DFT results

Crystal  Space group  Case  Theory  Remark  Result  experiment
As1 F7 Na1 Sb1  P1  -  DFT (r2SCAN)  -  r2SCAN-calculated ε<sub>inf</sub> 2.31  -
AlAsO4  P3121  -  DFT (r2SCAN)  -  mass density 3.34 g/cm³; energy above the lowest-energy combination of other phases -91 meV per atom; crystal binding energy relative to isolated atoms 5.15 eV atom⁻¹  density = 3.32 g/cm³ (alarsite)
rubidium calcium antimonide RbCaSb  P4/nmm  -  r2SCAN+rVV10  -  heat of formation -0.99 eV atom⁻¹  -
Al2 S1 Se3 Zn1  R-3m  -  r2SCAN+rVV10  -  magnetic moment 0.00 μB/atom  -
CaH2P2O7  C2/c  -  a hybrid's calculation of manganese's light (HSE06 ΔSCF on r2SCAN+U's structure, scaled to measurement)  -  photon energy of Mn(II) emission 2.22 eV  -
ZrTi<sub>2</sub>Ga intermetallic  Amm2  -  DFT (r2SCAN)  -  mass density 5.85 g/cm³; crystal binding energy relative to isolated atoms 4.80 eV atom⁻¹; total DOS at the Fermi energy 0.726 per eV per atom  -
CsAu<sub>3</sub>Sn<sub>4</sub> intermetallic  P-3m1  (0001) surface  DFT (r2SCAN)  -  surface energy 0.33 J/m²  -
Cs<sub>2</sub>Ba<sub>2</sub>Au<sub>7</sub>Sn<sub>2</sub> intermetallic  R-3m  -  DFT-PBE  -  mean atomic volume 31.5 Å³ per atom  -
cesium rubidium platinum germanide CsRbPtGe  P2<sub>1</sub>/m  -  r2SCAN+rVV10  -  mean atomic volume 36.6 Å³ per atom  -
K3Br2Cl  I4/mmm  -  hybrid DFT (HSE06)  -  calculated energy band gap 5.76 eV  -
sodium lithium barium hydride NaLiBa<sub>2</sub>H<sub>6</sub>  Fm-3m  -  an optimally tuned hybrid (PBE-based, with a spin-orbit correction)  -  calculated smallest vertical gap minus fundamental gap at the optimally tuned hybrid level 0.00 eV  -
copper zinc oxide Cu<sub>2</sub>ZnO<sub>4</sub>  I4<sub>1</sub>/amd  -  DFT (r2SCAN)  -  heat of formation -0.90 eV atom⁻¹  -
zirconium tin bromide ZrSnBr<sub>6</sub>  P312  neutral Br vacancy, Br-rich  r2SCAN+rVV10  -  ΔE<sub>f</sub> 2.74 eV  -
thorium zirconium sulfide Th<sub>3</sub>ZrS<sub>4</sub>  Cmmm  -  DFT (r2SCAN)  -  magnetic moment 0.00 μB/atom  -
palladium tungsten sulfide PdWS<sub>2</sub>  P6<sub>3</sub>mc  -  r2SCAN+rVV10  -  magnetic moment 0.00 μB/atom  -
Ge: germanium with 1 B, 1 C and 1 H added, and 2 Ge removed, structure 943d7b  -  -  Ours   (PBEsol)  -  E − E<sub>start</sub> 0.55 eV  -
KIr2B2  I4/mmm  -  r2SCAN+rVV10  -  magnetic moment 0.00 μB/atom  -
ilmenite sodium bismuthate(V)  -  face: (0 0 1)  PET-OMat, on slabs that it relaxed and DFT didn't  -  weighted surface energy of the Wulff shape (slabs relaxed by MLIP only) 0.46 J/m²; area fraction of the dominant facet family in the Wulff shape (slabs relaxed by MLIP only) 47 %; flatness of the equilibrium crystal shape from slabs relaxed only with a machine-learned interatomic potential 2.98; elongation ratio of the Wulff construction (ML-potential-relaxed slabs, no DFT relaxation) 1; ECS sphericity from surface slabs optimised with an ML potential alone 0.78; {001} area fraction of the Wulff shape (slabs relaxed by MLIP only) 47 %  -
palladium(II) nitrate  P2<sub>1</sub>/c  -  hybrid DFT (HSE06)  -  calculated min. direct gap 3.54 eV  -
scandium nickel carbide Sc<sub>3</sub>NiC<sub>4</sub>  Immm  -  DFT (r2SCAN)  -  magnetic moment 0.00 μB/atom  -
thorium tin selenide ThSnSe<sub>3</sub>  Pnma  substitutional In on the Sn site  the study of a defect (r2SCAN+rVV10, against HSE06's band edges, with one trapped carrier's self-interaction removed)  -  E<sub>f</sub>(defect) at E<sub>F</sub> = (E<sub>V</sub> + E<sub>C</sub>)/2 for the most favorable chemical potentials 0.51 eV; photon energy at the emission maximum 0.87 eV; classical energy barrier to non-radiative capture at the defect 0.43 eV  -
cesium copper rhodium fluoride Cs<sub>2</sub>CuRhF<sub>6</sub>  P-3m1  -  DFT (r2SCAN)  -  mean atomic volume 18.4 Å³ per atom  -
ordered Sr<sub>0.5</sub>Ca<sub>0.5</sub>O  R-3m  -  DD-r2SCANH with spin-orbit coupling  -  DD-r²SCANH direct–fundamental gap difference E<sub>g</sub>,dir − E<sub>g</sub> 0.25 eV  -
cerium nickel silicide CeNi<sub>2</sub>Si<sub>2</sub>  I4/mmm  -  DFT (r2SCAN)  -  mean atomic volume 15.4 Å³ per atom  volume = 15.60 Å³/atom (diffraction)
thallium tin fluoride TlSnF<sub>3</sub>  R-3  -  optB86b-vdW  -  calculated energy band gap 3.10 eV  -
Cl2 F6 Na3 Ta1(10-2) surface  P2<sub>1</sub>  -  r2SCAN+rVV10  perhaps lowered by a distortion  surface energy 0.27 J/m²  -
titanium aluminum nitride Ti<sub>3</sub>Al<sub>2</sub>N<sub>2</sub>  R-3m  -  r2SCAN+rVV10  -  mean atomic volume 12.6 Å³ per atom  -
alpha-zinc dichloride  -  -  rev-vdW-DF2  -  mass density 3.07 g/cm³; energy above the lowest-energy combination of other phases -665 meV per atom  density = 2.91 g/cm³ (α)
Si: the Si(001) surface with 2 C and 1 O added, structure 738af2  -  -  Ours   (PBEsol)  -  E − E<sub>start</sub> -0.41 eV  -
LaRh4In4  P4/nmm  (001) surface  RPBE  -  energy of hydrogen adsorption with the revised Perdew–Burke–Ernzerhof (RPBE) functional -0.61 eV; DFT-RPBE CH<sub>3</sub> adsorption energy 0.28 eV; RPBE-calculated ΔE<sub>ads</sub>(H) − ΔE<sub>ads</sub>(CH<sub>3</sub>) -0.90 eV  -
Cd-doped InP (1×10¹³ cm⁻³) under +0.58% strain  -  -  effective-mass theory with HSE06 parameters and dopant level  -  dopant binding energy E<sub>B</sub> 39.7 meV; rms radius r<sub>rms</sub> 2.55 nm  -
tungsten(110) surface  -  -  DFT-PBE  -  surface energy 3.26 J/m²  W (Im-3m): mean surface energy = 2.9 J/m² (crystal-vapor)